{"compound": "A15 Ta₃Sb", "method": "DFT-PBEsol", "Poisson's ratio (Hill average)": 0.304, "longitudinal speed of sound in a polycrystal [km/s]": 4.614, "transverse speed of sound in a polycrystal [km/s]": 2.447, "elastic Debye temperature [K]": 310.7}
{"compound": "2H delafossite CuInO₂", "method": "SCAN", "mean electron mass [m_e]": 0.50}
{"compound": "CrB-type NbB", "system": "under uniaxial strain of -1% in the [010] direction", "method": "SevenNet-0 (machine-learned potential)", "remark": "without LO-TO splitting", "top optical phonon [cm-1]": 592}
{"compound": "CsCl-type MgPd", "space_group": "No. 221", "system": "(001)-plane biaxial strain: +1%", "method": "DFT-r2SCAN", "mean in-plane stress, positive in tension [GPa]": -1.555}
{"compound": "δ-TiN", "system": "(110)-plane biaxial strain: +1%", "method": "GFN1-xTB (tight binding)", "energy relative to the unstrained cell [meV/atom]": 2.589, "mean in-plane stress, positive in tension [GPa]": 3.814}
{"compound": "orthorhombic GeSiO₄", "space_group": "No. 65", "method": "DFT-PBEsol", "mean electron mass [m_e]": 0.35}
{"compound": "tetragonal BaS₃", "space_group": "No. 113", "system": "(110)-plane biaxial strain: -3%", "method": "DFT-PBEsol", "lattice constant a [Å]": 6.752, "lattice constant c [Å]": 3.986, "density [g/cm³]": 4.272, "mean distance to the nearest neighbour [Å]": 2.340, "shortest distance from Ba to its first shell of neighbours [Å]": 3.126, "longest distance from Ba to its first shell of neighbours [Å]": 3.476, "observed": "unstrained BaS3 (P-421m): a = 6.871, c = 4.168 Å (single crystal, X-ray diffraction), density 3.94 g/cm³ (single crystal, X-ray density, X-ray diffraction)"}
{"compound": "rock-salt NaBr", "space_group": "No. 225", "system": "under uniaxial strain of +1% in the [001] direction", "method": "MACE-MPA-0 (machine-learned potential)", "volume [Å³/atom]": 27.8, "observed": "unstrained NaBr (Fm-3m): volume 26.65 Å³/atom (305 K, diffraction)"}
{"compound": "trigonal HgZnS₂", "space_group": "No. 156", "method": "DFT-PBE", "volume [Å³/atom]": 23.6}
{"compound": "zinc-blende InP", "system": "at p = 2 GPa", "method": "PET-OMAD-S (machine-learned potential)", "longitudinal speed of sound in a polycrystal [km/s]": 4.872, "transverse speed of sound in a polycrystal [km/s]": 2.516, "elastic Debye temperature [K]": 288.1, "observed": "InP (F-43m) at ambient pressure: longitudinal speed of sound 4.99 km/s, Debye temperature 425 K (quoted as acoustic-phonon Debye temperature, approximate); InP (zincblende, F-43m) at ambient pressure: transverse speed of sound 3.103 km/s (300 K, one of two shear modes)"}
{"compound": "rock-salt ZrN", "space_group": "Fm-3m", "system": "-3% biaxial strain in the (001) plane", "method": "DFT-r2SCAN", "lowest optical phonon at the zone centre (negative if imaginary) [cm⁻¹]": 452.5, "resistivity from phonons at 300 K (in the basal plane) [μΩ cm]": 10.93, "resistivity from phonons at 300 K (along c) [μΩ cm]": 18.33, "electron-phonon coupling constant λ": 0.848, "electrons' mean free path at 300 K [nm]": 5.417, "observed": "unstrained ZrN (Fm-3m): electron–phonon coupling constant 0.67; unstrained ZrN (cubic, Fm-3m): resistivity 20 μΩ cm (293 K); unstrained ZrN (fcc, Fm-3m): resistivity 21 μΩ cm"}
{"compound": "Hf2Pd", "space_group": "I4/mmm", "method": "DFT-PBEsol", "density [g/cm³]": 13.64, "mean distance to the nearest neighbour [Å]": 2.851, "lattice constant a [Å]": 3.258, "lattice constant c [Å]": 10.63, "mean distance from the Pd site to its 12 nearest neighbours [Å]": 2.987, "observed": "a = 3.251, c = 11.061 Å (C11b)"}
{"compound": "beta′-CuZn", "method": "DFT (LDA)", "energy of formation [eV/atom]": -0.11, "observed": "formation enthalpy -23.9 kJ/mol, or -0.124 eV/atom"}
{"compound": "epsilon-ZrH2", "space_group": "I4/mmm", "method": "DFT-PBEsol", "resistivity from phonons at 300 K (in the basal plane) [μΩ cm]": 13.05, "resistivity from phonons at 300 K (along c) [μΩ cm]": 12.41, "electron-phonon coupling constant λ": 0.186, "electrons' mean free path at 300 K [nm]": 16.30}
{"compound": "orthorhombic GeSi₃", "space_group": "No. 42", "method": "DFT-PBEsol", "shear modulus (Hill average) [GPa]": 42.14, "Young's modulus (Hill average) [GPa]": 107.5, "Poisson's ratio (Hill average)": 0.275, "Vickers hardness (empirical estimate) [GPa]": 6.364, "longitudinal speed of sound in a polycrystal [km/s]": 6.744, "transverse speed of sound in a polycrystal [km/s]": 3.755}
{"compound": "B2NP", "space_group": "I-42d", "system": "+1% biaxial strain in the (110) plane", "method": "DFT-PBEsol", "lattice constant a [Å]": 4.120, "lattice constant c [Å]": 8.151, "density [g/cm³]": 3.198, "mean distance to the nearest neighbour [Å]": 1.710, "shortest distance from N to its first shell of neighbours [Å]": 1.636, "longest distance from N to its first shell of neighbours [Å]": 1.646}